Task: estimate the DFT-PBEsol result for ordered Hf<sub>1.5</sub>Ti<sub>0.5</sub>BiAs (No. 156).
Answer: average volume per atom 21 Å3/atom

Task: estimate the r2SCAN+D3(BJ) result for SeO<sub>3</sub> (No. 114) (at a pressure of 4 GPa).
Answer: average volume per atom 13 Å3/atom
Experiment gives SeO3 (P-421c) at ambient pressure a volume of 15.32 Å³/atom (diffraction).

Q: What does DFT-HSE06 give for Hf<sub>3</sub>B<sub>2</sub>N (No. 164) (-2.4% uniaxial strain parallel to [0001])?
A: The average volume per atom is 13 Å3/atom.

Task: estimate the rVV10 result for CO<sub>2</sub> (No. 167).
Answer: average volume per atom 14 Å3/atom
In experiments on CO2 (Pa-3), the volume is 14.82 Å³/atom (150 K, diffraction).

Task: estimate the DFT-PBEsol result for Ni<sub>3</sub>CuPt<sub>6</sub>Ru<sub>6</sub> (No. 42).
Answer: average volume per atom 13 Å3/atom

Q: What does optB88-vdW give for SiO2 (P-3m1)?
A: The average volume per atom is 9 Å3/atom.
In experiments on SiO2 (P3121), the volume is 12.56 Å³/atom (diffraction).

Task: estimate the MACE-MPA-0 (machine-learned potential) result for ThCr2Ge2 (I4/mmm) (at 2.5 GPa).
Answer: average volume per atom 18 Å3/atom

Task: estimate the DFT-HSE06 result for GaNb<sub>2</sub>C (No. 160).
Answer: average volume per atom 14 Å3/atom

Q: What does OFR2 give for PdK<sub>2</sub>S<sub>2</sub> (No. 55)?
A: The average volume per atom is 24 Å3/atom.

Q: What does DFT-PBEsol give for VSc<sub>2</sub>AsO<sub>8</sub> (No. 38) (under biaxial strain of +1.5% in the (001) plane)?
A: The average volume per atom is 13 Å3/atom.

Task: estimate the optB88-vdW result for AgCl3 (R-3m).
Answer: average volume per atom 26 Å3/atom

Q: What does AM05 give for AlZn<sub>2</sub>Au<sub>4</sub> (No. 139) (under biaxial strain of +2.4% in the (001) plane) (remark: doubtful: it relaxed to a cell whose proportions differ from the given one's by over 8%)?
A: The average volume per atom is 17 Å3/atom.

Task: estimate the DFT-PBEsol result for Ga<sub>2</sub>In<sub>4</sub>P<sub>3</sub>As<sub>3</sub> (No. 115).
Answer: average volume per atom 25 Å3/atom

Task: estimate the MS2 result for ordered Hf<sub>0.5</sub>Ti<sub>0.5</sub>O<sub>2</sub> (No. 113) (under biaxial strain of +0.8% in the (001) plane).
Answer: average volume per atom 12 Å3/atom

Q: What does PET-OMat-S (machine-learned potential) give for MoW2Ge (Ama2)?
A: The average volume per atom is 15 Å3/atom.

Q: What does GFN1-xTB (tight binding) give for ordered In<sub>0.5</sub>Ga<sub>0.25</sub>Al<sub>0.25</sub>P (No. 156)?
A: The average volume per atom is 24 Å3/atom.

Q: What does DFT-r2SCAN give for Ti2CoCu (I4/mmm)?
A: The average volume per atom is 14 Å3/atom.

Task: estimate the SevenNet-0 (machine-learned potential) result for HgCoRhTa (No. 119) (remark: doubtful: it relaxed to a cell whose proportions differ from the given one's by over 8%).
Answer: average volume per atom 16 Å3/atom

Q: What does PET-OMat-S (machine-learned potential) give for PbCoFe<sub>14</sub> (No. 65)?
A: The average volume per atom is 12 Å3/atom.

Q: What does rigid-ion Morse (force field) give for GeSi<sub>2</sub>O<sub>6</sub> (No. 21)?
A: The average volume per atom is 15 Å3/atom.

Task: estimate the DFT-PBEsol result for RuSn<sub>2</sub>ZrBa<sub>4</sub>O<sub>12</sub> (No. 166).
Answer: average volume per atom 15 Å3/atom

Q: What does WC give for Sn2C3 (R3m) (at 2 GPa)?
A: The average volume per atom is 14 Å3/atom.

Task: estimate the WC result for SnZnAg<sub>2</sub>S<sub>4</sub> (No. 5).
Answer: average volume per atom 23 Å3/atom

Q: What does r2SCAN+SOC give for Cd3S2Se (R3m)?
A: The average volume per atom is 26 Å3/atom.